Calculated properties

## ordered Mg0.2Cd0.8O (P3m1)
r²SCAN+rVV10 results
volume: 15.2 A^3/atom

## MgTi4Co5 (R-3m)
r²SCAN+rVV10 results
volume: 13.1 A^3/atom

## Sr2NbMoO6 (C2/m)
r²SCAN+rVV10 results
volume: 12.9 A^3/atom

## calcium zirconium oxide (Cmcm)
r²SCAN+rVV10 results
volume: 13.0 A^3/atom
experimental value: CaZrO3 (Pm-3m): volume 12.99 Å³/atom (diffraction)

## Sc4Sb2O (I4/mmm)
r²SCAN+rVV10 results
volume: 19.8 A^3/atom

## Ca2Ag5Zn5 (Cmmm)
r²SCAN+rVV10 results
volume: 18.8 A^3/atom

## LiCoGa5 (P4/mmm)
r²SCAN results
volume: 15.1 A^3/atom

## SrPd6Cu6 (Immm)
r²SCAN results
volume: 14.6 A^3/atom

## La2YO3 (P-3m1)
r²SCAN+rVV10 results
volume: 15.8 A^3/atom

## ScNiB3 (Cmcm)
r²SCAN results
volume: 9.2 A^3/atom

## disilicon dinitride oxide (Cmc21)
r²SCANh results
volume: 11.8 A^3/atom
experimental value: volume 11.70 Å³/atom (diffraction)

## sodium metazirconate (C2/c)
r²SCAN results
volume: 12.0 A^3/atom